Computed values

When Hf1 N1 Sc1 (P6̄m2) is calculated with DFT-PBEsol, the frequency of the lowest Γ-point optical mode (negative values denote imaginary frequencies) is 45.00 cm-1.
We ran DFT-PBEsol on Pb1 Sn1 (R3̄m) (-3% uniaxial strain along [1-100]) and found that its frequency of the lowest Γ-point optical mode (negative values denote imaginary frequencies) is 18.39 cm-1.
When Li3SbS4 (I-42m) is calculated with r²SCAN+D3(BJ)-ATM, the frequency of the lowest Γ-point optical mode (negative values denote imaginary frequencies) is 106.1 cm-1, the mean electronic dielectric constant ε∞ is 4.270, the n∞ (orientational average) is 2.066 and the optical anisotropy Δn (ne − no) is 0.068.
When N1 Rh1 Ti2 (R3̄m) is calculated with DFT-PBEsol, the frequency of the lowest Γ-point optical mode (negative values denote imaginary frequencies) is 111.4 cm-1, the basal-plane resistivity due to electron-phonon scattering at 300 K is 25.09 uOhm cm, the c-axis ρe-ph at 300 K is 59.02 uOhm cm, the λ is 0.586 and the electron mean free path at 300 K is 3.118 nm.
When Co2 Si2 V1 (I4/mmm) is calculated with DFT-PBEsol, the frequency of the lowest Γ-point optical mode (negative values denote imaginary frequencies) is 133.1 cm-1.
When alpha-quartz germanium dioxide (P3₁21) (+3% biaxial strain in the (0001) plane, other dimensions held) is calculated with DFT-r2SCAN, the frequency of the lowest Γ-point optical mode (negative values denote imaginary frequencies) is 111.4 cm-1, the mean electronic dielectric constant ε∞ is 2.860, the n∞ (orientational average) is 1.691 and the optical anisotropy Δn (ne − no) is 0.016. Experiment gives unstrained GeO2 (P42/mnm) an electronic permittivity of 4.4 (along c). Experiment gives unstrained GeO2 (hexagonal, P3121) a size of the birefringence of 0.04. Experiment gives unstrained GeO2 (quartz, P3121) a refractive index of 1.735.
When C4 Si1 Ta1 Ti2 (P3m1) is calculated with DFT-r2SCAN, the frequency of the lowest Γ-point optical mode (negative values denote imaginary frequencies) is 97.18 cm-1.
When Mo1 V3 (P4/mmm) is calculated with DFT-HSE06, the frequency of the lowest Γ-point optical mode (negative values denote imaginary frequencies) is 211.0 cm-1.
When C2 S2 Sc3 Y1 (P3m1) is calculated with DFT-PBEsol, the frequency of the lowest Γ-point optical mode (negative values denote imaginary frequencies) is 95.89 cm-1.
We ran PET-OMAD-S (machine-learned potential) on ordered Ga₀.₇₅Al₀.₂₅As₀.₂₅Sb₀.₇₅ (P3m1) (-3% uniaxial strain along [11-20]) and found that its frequency of the lowest Γ-point optical mode (negative values denote imaginary frequencies) is 35.83 cm-1.
When delafossite copper aluminum oxide (R3̄m) (-2% uniaxial strain along [0001]) is calculated with DFT-r2SCAN, the frequency of the lowest Γ-point optical mode (negative values denote imaginary frequencies) is 153.2 cm-1, the Tr(κL)/3 at 300 K is 65.92 W m-1 K-1, the lattice thermal conductivity perpendicular to the c axis at 300 K is 58.86 W m-1 K-1, the lattice thermal conductivity κL along c at 300 K is 80.05 W m-1 K-1 and the κl,avg (300 K, no isotope scattering) is 67.07 W m-1 K-1. Measurements on unstrained CuAlO2 (delafossite, R-3m) find a thermal conductivity of 3.5 W/(m K) (298 K) and a thermal conductivity of 3.5 W/(m K) (298 K, bulk material).
When LuScV2O8 (I-4m2) is calculated with DFT-PBEsol, the frequency of the lowest Γ-point optical mode (negative values denote imaginary frequencies) is 92.11 cm-1.